First-principles data

| Crystal | Symmetry | System | experiment | Theory | Calculated Eg [eV] |
|---|---|---|---|---|---|
| Cu₄SSe₅Zr₂ | #8 | - | - | DFT-HSE06 | 1.23 |
| As₂Li₂NaY | #164 | - | - | DFT-PBEsol | 0.25 |
| 1T-NbTe2 | P-3m1 | +1.5% uniaxial strain along [11-20] | unstrained NbTe2 (C2/m): band gap = 0 eV (a metal, no gap) | HSE06+D3(BJ) | 0.00 |
| MgTa₂Zr | #99 | - | - | DFT (LDA) | 0.00 |
| AlGa₂K₃O₆ | #12 | - | - | DFT-PBEsol | 3.64 |
| Cu₂O₆SiSn | #25 | using the Cu₂SnGeO₆ cell parameters | - | HSE06+D3(BJ) | 2.82 |
| AlIn₃S₆ | #8 | 4 GPa | - | DD-RSH-CAM | 1.70 |
| GeOs | #198 | - | - | HISS | 1.22 |
| C40 CrSi2 | P6222 | -1% biaxial strain in the (0001) plane | unstrained CrSi2 (P6222): band gap = 0.3 eV (approximate) | AM05 | 0.35 |
| HgLi₂S₃SeSi | #8 | - | - | PBEsol+D3 | 1.82 |
| alpha-Ga2O3 | R-3c | - | band gap = 5.1 eV (α, corundum) | DFT-HSE06 | 4.64 |
| AlNbPd | #194 | - | - | DFT-HSE06 | 0.00 |